Measurements on SrO (Fm-3m) find a smallest direct gap of 5.79 eV (NaCl type, single crystal, 2 K, direct gap at X point). With SCAN, we obtain for rock-salt SrO a calculated minimum direct band gap of 3.86 eV.
When ThC (Fm-3m) is measured, the formation enthalpy is -29.6 kcal/mol (single crystal, 298 K). With RPBE, we obtain for rock-salt ThC a heat of formation of -0.28 eV/atom.
Measurements on KMgF3 (Pm-3m) find a static permittivity of 5.98. Calculations on perovskite KMgF3 (space group Pm-3m) with r²SCAN+D4 yield an ε(0) of 6.1.
When GaAsO4 (P3121) is measured, the volume is 13.61 Å³/atom (173 K, diffraction). With vdW-DF2, we obtain for alpha-GaAsO4 a V/N of 14.8 Å3/atom.
In the lab, BiSBr (Pnma) shows a = 8.155, b = 4.064, c = 9.86 Å (powder X-ray diffraction, on the paper's own axes). Calculations on demicheleite-(Br) (BiSBr) with HSE06 hybrid DFT yield a cell parameter a of 8.371 Å, a length of lattice vector b of 4.070 Å and a cell length c of 10.380 Å.
Experiment gives RbAuCl4 (C2/c) a formation enthalpy of -614 kJ/mol (isoperibol solution calorimetry). Calculations on RbAuCl4 (space group C2/c) with DFT-LDA yield a heat of formation of -1.13 eV/atom.
With vdW-DF-cx, we obtain for tugarinovite (MoO2) a net magnetization of 0.00 μB per atom.
As measured, TiS3 (P21/m) has an optical gap of 1.0 eV (rounded literature value). With BLYP, we obtain for TiS3 (space group P21/m) (remark: it relaxed far from the starting structure) a calculated minimum direct band gap of 0.36 eV.
Calculations on monoclinic KAsSe2 (space group Cc) with MS2 yield a cell parameter a of 7.819 Å, a length of lattice vector b of 10.883 Å, a cell length c of 12.653 Å and a β angle of 107.32 deg.
Experimentally, ScAlO3 (Pnma) has a = 5.232, b = 7.205, c = 4.937 Å (283 K, diffraction, on the paper's own axes). With r²SCAN0, we obtain for ScAlO3 perovskite (space group Pnma) a cell parameter a of 5.196 Å, a length of lattice vector b of 7.161 Å and a cell length c of 4.903 Å.
As measured, Tl3AsS4 (Pnma) has a band gap of 1.8 eV. Calculations on Tl3AsS4 (space group Pnma) with r²SCANh yield a calculated bandgap energy of 2.52 eV.
With DFT-LDA, we obtain for anatase TiO2 (space group I41/amd) (remark: the highest polar mode's) a transverse optical phonon frequency at the Γ point of 441 cm-1.